DFT results

## ZrTi2Ga (space group P2/m)
DFT-r2SCAN results
volume: 18 Å³/atom

## La2Rh4ZnP3 (space group P-4m2, No. 115)
DFT-r2SCAN results
unscreened plasma energy of free electrons: 3.11 eV
least unscreened plasma energy over polarisations: 1.87 eV
lowest plasmon: 16.12 eV
sunlight absorbed by an opaque piece: 48 %
daylight through a 10 nm film: 29 %
width of hyperbolic range: 0.00 eV

## Na2LiIrH6 (space group P-3m1)
DFT-r2SCAN results
quadrupole coupling size (Li): 0.299 MHz
highest NQR line (Li): 0.149 MHz
field gradient Vzz (H): 1.14 ×10²¹ V/m²
field gradient's asymmetry (H): 0.17
quadrupole coupling size (H): 0.079 MHz
highest NQR line (H): 0.062 MHz

## Ti3Mo2 (space group R-3m, No. 166)
DFT-r2SCAN results
volume: 16 Å³/atom

## hexagonal MnPtGa (space group P63/mmc, No. 194)
DFT-r2SCAN results
net magnetic moment: 1.4 μB/atom
experiment: saturation moment per atom 0.8767 μB (Ni2In type, powder, 4 K, VSM magnetometry)

## SrPdCuGe2 (space group I-4m2)
DFT-r2SCAN results
formation energy: -0.6 eV/atom

## CeAuAl (space group Pnma)
DFT-r2SCAN results
field gradient Vzz (Al): 1.20 ×10²¹ V/m²
field gradient's asymmetry (Al): 0.34
quadrupole coupling size (Al): 4.24 MHz
highest NQR line (Al): 1.25 MHz

## Ag7CoF12 (space group P-1, No. 2)
r²SCAN+U results
elastic constant (C24): -7.2 GPa
elastic constant (C25): 0.7 GPa
elastic constant (C26): 21.9 GPa
elastic constant (C34): -3.5 GPa
elastic constant (C35): -2.4 GPa
elastic constant (C36): 11.7 GPa